Calculated properties

At the PET-OMAD-S (machine-learned potential) level, K₄H₃Br (space group Pm3̄m, no. 221) shows a G_Hill of 9.41 GPa, a polycrystalline Young's modulus (Hill) of 23.52 GPa, a highest phonon frequency at q = 0 for the cell used in the calculation of 515.7 cm^-1, an enthalpy of mixing ΔH_mix from the Fm3̄m end members KBr and KH of 57.39 meV per atom, a ν_H of 0.249 and a longitudinal wave speed c_L in a polycrystal of 3.992 km s⁻¹.
According to MACE-MPA-0 (machine-learned potential), BeCdSSe (space group P3m1) has a G_Hill of 22.85 GPa, a polycrystalline Young's modulus (Hill) of 60.57 GPa, a single-crystal elastic constant C11 of 72.28 GPa, a single-crystal elastic constant C12 of 38.64 GPa, a single-crystal elastic constant C13 of 45.16 GPa and a single-crystal elastic constant C33 of 147.2 GPa.
At the PET-MAD-S 1.6 (machine-learned potential) level, titanium aluminum indium carbide (Ti₆AlInC₂) (space group Fm3̄m, no. 225) shows a G_Hill of 73.03 GPa, a polycrystalline Young's modulus (Hill) of 188.4 GPa, a highest phonon frequency at q = 0 for the cell used in the calculation of 641.5 cm^-1, an enthalpy of mixing ΔH_mix from the Pm3̄m end members Ti₃AlC and Ti₃InC of 1.410 meV per atom, a ν_H of 0.290 and a longitudinal wave speed c_L in a polycrystal of 6.967 km s⁻¹.
According to PET-OMAD-S (machine-learned potential), the Li-Ag compound Li₃Ag (space group Pm3̄m, no. 221) has a G_Hill of 10.80 GPa, a polycrystalline Young's modulus (Hill) of 28.31 GPa, a highest phonon frequency at q = 0 for the cell used in the calculation of 394.2 cm^-1, a ν_H of 0.311, a longitudinal wave speed c_L in a polycrystal of 3.469 km s⁻¹ and an aggregate shear-wave velocity V_S of 1.819 km s⁻¹.
At the PET-OMAD-S (machine-learned potential) level, NaInO₂ (sodium indate) (space group R3̄m, no. 166) shows a G_Hill of 56.85 GPa, a polycrystalline Young's modulus (Hill) of 141.8 GPa, a single-crystal elastic constant C11 of 216.3 GPa, a single-crystal elastic constant C12 of 72.06 GPa, a single-crystal elastic constant C13 of 39.59 GPa and a single-crystal elastic constant C33 of 137.2 GPa.
According to DFT (PBE), rock-salt sodium bromide (space group Fm3̄m, no. 225) has a G_Hill of 11.24 GPa, a polycrystalline Young's modulus (Hill) of 28.25 GPa, a single-crystal elastic constant C11 of 38.42 GPa, a single-crystal elastic constant C12 of 9.87 GPa and a single-crystal elastic constant C44 of 9.57 GPa. In the lab, it shows a shear modulus of 11.6 GPa, a Young's modulus of 28 GPa (cubic, 293 K, polycrystalline average calculated from single-crystal elastic data), a C11 of 40.1 GPa (295 K), a C12 of 10.13 GPa (NaCl type, single crystal, 298 K, adiabatic) and a C44 of 9.9 GPa (NaCl structure, single crystal, 298 K, adiabatic, ultrasonic).
According to DFT (PBEsol), NaCl-type magnesium selenide has a G_Hill of 44.53 GPa, a polycrystalline Young's modulus (Hill) of 108.9 GPa, a single-crystal elastic constant C11 of 127.8 GPa, a single-crystal elastic constant C12 of 34.31 GPa and a single-crystal elastic constant C44 of 43.11 GPa.
According to DFT (PBEsol), YScNi2Bi2 (space group P-4m2) has a G_Hill of 56.81 GPa, a polycrystalline Young's modulus (Hill) of 141.9 GPa, a highest phonon frequency at q = 0 for the cell used in the calculation of 213.2 cm^-1, an enthalpy of mixing ΔH_mix from the F4̄3m end members YNiBi and ScNiBi of 13.68 meV per atom, a ν_H of 0.249 and a longitudinal wave speed c_L in a polycrystal of 4.357 km s⁻¹.
According to MACE-MPA-0 (machine-learned potential), tantalum tungsten germanide (TaWGe₄) (space group P4/mmm, no. 123) has a G_Hill of 106.5 GPa, a polycrystalline Young's modulus (Hill) of 263.8 GPa, a single-crystal elastic constant C11 of 269.0 GPa, a single-crystal elastic constant C12 of 130.3 GPa, a single-crystal elastic constant C13 of 94.67 GPa and a single-crystal elastic constant C33 of 340.8 GPa.
According to PET-OMAD-S (machine-learned potential), LiMgN (lithium magnesium nitride) (space group F4̄3m, no. 216) has a G_Hill of 81.61 GPa, a polycrystalline Young's modulus (Hill) of 193.5 GPa, a single-crystal elastic constant C11 of 267.9 GPa, a single-crystal elastic constant C12 of 19.82 GPa, a single-crystal elastic constant C44 of 61.28 GPa and a ν_H of 0.185.
At the GFN1-xTB (tight binding) level, copper silver iodide (Cu₃AgI₄) (space group P4̄3m, no. 215) shows a G_Hill of 14.60 GPa, a polycrystalline Young's modulus (Hill) of 39.94 GPa, an enthalpy of mixing ΔH_mix from the F4̄3m end members CuI and AgI of -3.990 meV per atom, a ν_H of 0.368, a longitudinal wave speed c_L in a polycrystal of 3.606 km s⁻¹ and an aggregate shear-wave velocity V_S of 1.648 km s⁻¹.
At the DFT (PBEsol) level, gallium aluminum phosphide (GaAlP₂) (space group P3m1, no. 156) (-1% biaxial strain in the (0001) plane) shows a G_Hill of 48.11 GPa, a polycrystalline Young's modulus (Hill) of 122.7 GPa, a single-crystal elastic constant C11 of 163.2 GPa, a single-crystal elastic constant C12 of 62.87 GPa and a single-crystal elastic constant C13 of 44.92 GPa.
At the PET-OMAD-S (machine-learned potential) level, rock-salt niobium carbide shows a G_Hill of 133.9 GPa, a polycrystalline Young's modulus (Hill) of 343.7 GPa, a single-crystal elastic constant C11 of 535.1 GPa, a single-crystal elastic constant C12 of 129.5 GPa, a single-crystal elastic constant C44 of 100.8 GPa and a ν_H of 0.284. Measurements on it find a shear modulus of 167 GPa (average shear modulus), a Young's modulus of 580 GPa, a C11 of 620 GPa (rock salt, single crystal), a C12 of 200 GPa (rock salt, single crystal), a C44 of 150 GPa (rock salt, single crystal) and a Poisson's ratio of 0.22 (cubic, 293 K).
At the DFT (PBEsol) level, Hg₂SeS (space group P4̄m2, no. 115) shows a G_Hill of 14.42 GPa, a polycrystalline Young's modulus (Hill) of 39.81 GPa, a highest phonon frequency at q = 0 for the cell used in the calculation of 254.1 cm^-1, an enthalpy of mixing ΔH_mix from the F4̄3m end members HgS and HgSe of 4.963 meV per atom, a ν_H of 0.380 and a longitudinal wave speed c_L in a polycrystal of 3.093 km s⁻¹.
According to MACE-MPA-0 (machine-learned potential), titanium tantalum carbide (TiTaC₂) (space group P4/mmm, no. 123) has a G_Hill of 224.8 GPa, a polycrystalline Young's modulus (Hill) of 547.1 GPa, a single-crystal elastic constant C11 of 606.5 GPa, a single-crystal elastic constant C12 of 218.6 GPa, a single-crystal elastic constant C13 of 138.8 GPa and a single-crystal elastic constant C33 of 693.2 GPa.
According to DFT (PBEsol), barium magnesium antimonide (BaMg₂Sb₂) (space group P3̄m1, no. 164) (on the lattice of BaMg2Bi2) has a G_Hill of 23.54 GPa, a polycrystalline Young's modulus (Hill) of 56.56 GPa, a single-crystal elastic constant C11 of 63.76 GPa, a single-crystal elastic constant C12 of 16.25 GPa and a single-crystal elastic constant C13 of 16.35 GPa.
According to PET-OMat-S (machine-learned potential), the Ti-Ru-Al compound Ti₃Ru₂Al (space group P4/mmm, no. 123) has a G_Hill of 69.79 GPa, a polycrystalline Young's modulus (Hill) of 183.3 GPa, a single-crystal elastic constant C11 of 258.2 GPa, a single-crystal elastic constant C12 of 126.8 GPa, a single-crystal elastic constant C13 of 129.8 GPa and a single-crystal elastic constant C33 of 196.2 GPa.
At the r2SCAN meta-GGA level, Ru2GeSi (space group P4/mmm) shows a G_Hill of 100.5 GPa, a polycrystalline Young's modulus (Hill) of 266.5 GPa, a single-crystal elastic constant C11 of 487.4 GPa, a single-crystal elastic constant C12 of 137.9 GPa, a single-crystal elastic constant C13 of 144.6 GPa and a single-crystal elastic constant C33 of 463.2 GPa.
According to DFT (PBE), cubic lithium sulfide has a G_Hill of 33.07 GPa, a polycrystalline Young's modulus (Hill) of 78.04 GPa, a single-crystal elastic constant C11 of 84.17 GPa, a single-crystal elastic constant C12 of 18.87 GPa and a single-crystal elastic constant C44 of 33.35 GPa.
At the PET-OMAD-S (machine-learned potential) level, hafnium zirconium carbide (HfZr₂C₃) (space group I4/mmm, no. 139) shows a G_Hill of 145.8 GPa, a polycrystalline Young's modulus (Hill) of 360.4 GPa, a single-crystal elastic constant C11 of 416.6 GPa, a single-crystal elastic constant C12 of 175.6 GPa, a single-crystal elastic constant C13 of 90.49 GPa and a single-crystal elastic constant C33 of 498.3 GPa.
At the DFT (PBEsol) level, CdMgSSe (space group P3m1, no. 156) shows a G_Hill of 15.78 GPa, a polycrystalline Young's modulus (Hill) of 43.19 GPa, a single-crystal elastic constant C11 of 77.46 GPa, a single-crystal elastic constant C12 of 46.78 GPa and a single-crystal elastic constant C13 of 40.09 GPa.
At the DFT (PBEsol) level, SnSiO₄ (space group I4̄, no. 82) shows a G_Hill of 12.71 GPa, a polycrystalline Young's modulus (Hill) of 31.34 GPa, a single-crystal elastic constant C11 of 46.01 GPa, a single-crystal elastic constant C12 of -5.88 GPa and a single-crystal elastic constant C13 of 15.88 GPa.
According to PET-OMAD-S (machine-learned potential), alpha-beryllium sulfate has a G_Hill of 36.07 GPa, a polycrystalline Young's modulus (Hill) of 78.64 GPa, a single-crystal elastic constant C11 of 83.24 GPa, a single-crystal elastic constant C12 of -22.67 GPa, a single-crystal elastic constant C13 of 24.39 GPa and a single-crystal elastic constant C33 of 88.74 GPa.
According to PET-OMAD-S (machine-learned potential), chalcopyrite copper gallium sulfide has a G_Hill of 34.13 GPa, a polycrystalline Young's modulus (Hill) of 90.06 GPa, a single-crystal elastic constant C11 of 110.2 GPa, a single-crystal elastic constant C12 of 69.44 GPa, a single-crystal elastic constant C13 of 69.96 GPa and a single-crystal elastic constant C33 of 109.3 GPa.
According to AM05, K₄HI₃ (space group Pm3̄m, no. 221) has a G_Hill of 6.00 GPa, a polycrystalline Young's modulus (Hill) of 15.25 GPa, a highest phonon frequency at q = 0 for the cell used in the calculation of 230.5 cm^-1, a ν_H of 0.271, a longitudinal wave speed c_L in a polycrystal of 2.692 km s⁻¹ and an aggregate shear-wave velocity V_S of 1.509 km s⁻¹.
According to PET-OMAD-S (machine-learned potential), Al (space group Fm-3m) (at 6 GPa) has a G_Hill of 47.81 GPa, a polycrystalline Young's modulus (Hill) of 125.4 GPa, a single-crystal elastic constant C11 of 162.0 GPa, a single-crystal elastic constant C12 of 85.08 GPa, a single-crystal elastic constant C44 of 55.31 GPa and a ν_H of 0.311. Experimentally, Al (Fm-3m) at ambient pressure has a shear modulus of 26.1 GPa (293 K), a Young's modulus of 70 GPa (thin rod), a C12 of 60.41 GPa (single crystal, 300 K), a C44 of 28.5 GPa (single crystal, 293 K, ultrasonic) and a Poisson's ratio of 0.35 (refined aluminium). Experimentally, Al (fcc, Fm-3m) at ambient pressure has a C11 of 108 GPa.
According to DFT (PBEsol), ferroelectric lithium niobate (space group R3c, no. 161) (at 4 GPa) has a G_Hill of 73.68 GPa, a polycrystalline Young's modulus (Hill) of 187.1 GPa, a single-crystal elastic constant C11 of 228.1 GPa, a single-crystal elastic constant C12 of 77.93 GPa and a single-crystal elastic constant C13 of 88.37 GPa. Measurements on LiNbO3 (R3c) at ambient pressure find a shear modulus of 68 GPa, a Young's modulus of 170 GPa, a C11 of 196.4 GPa (single crystal, constant electric field, ultrasonic velocity), a C12 of 55 GPa (single crystal, 298 K) and a C13 of 68.2 GPa (296 K, ultrasonic velocities).
According to PET-MAD-S 1.6 (machine-learned potential), titanium ruthenium germanide (TiRuGe) (space group P4/nmm, no. 129) has a G_Hill of 75.55 GPa, a polycrystalline Young's modulus (Hill) of 194.2 GPa, a single-crystal elastic constant C11 of 229.8 GPa, a single-crystal elastic constant C12 of 98.49 GPa, a single-crystal elastic constant C13 of 103.8 GPa and a single-crystal elastic constant C33 of 292.9 GPa.
At the PET-MAD-S 1.6 (machine-learned potential) level, BeHgS2 (space group P-4m2) shows a G_Hill of 32.90 GPa, a polycrystalline Young's modulus (Hill) of 86.17 GPa, a single-crystal elastic constant C11 of 122.8 GPa, a single-crystal elastic constant C12 of 34.33 GPa, a single-crystal elastic constant C13 of 62.63 GPa and a single-crystal elastic constant C33 of 118.0 GPa.
According to PET-OMAD-S (machine-learned potential), antifluorite potassium selenide (space group Fm3̄m, no. 225) has a G_Hill of 7.73 GPa, a polycrystalline Young's modulus (Hill) of 19.98 GPa, a single-crystal elastic constant C11 of 27.57 GPa, a single-crystal elastic constant C12 of 10.27 GPa, a single-crystal elastic constant C44 of 7.17 GPa and a highest phonon frequency at q = 0 for the cell used in the calculation of 143.1 cm^-1.
At the PET-OMat-S (machine-learned potential) level, IrCuAl2 (space group P4/mmm) shows a G_Hill of 64.23 GPa, a polycrystalline Young's modulus (Hill) of 169.9 GPa, a single-crystal elastic constant C11 of 237.2 GPa, a single-crystal elastic constant C12 of 110.5 GPa, a single-crystal elastic constant C13 of 142.8 GPa and a single-crystal elastic constant C33 of 174.6 GPa.
At the PET-OMAD-S (machine-learned potential) level, pyrite-type ruthenium diselenide (at 3 GPa) shows a G_Hill of 105.8 GPa, a polycrystalline Young's modulus (Hill) of 260.5 GPa, a single-crystal elastic constant C11 of 339.3 GPa, a single-crystal elastic constant C12 of 71.93 GPa, a single-crystal elastic constant C44 of 90.50 GPa and a ν_H of 0.230.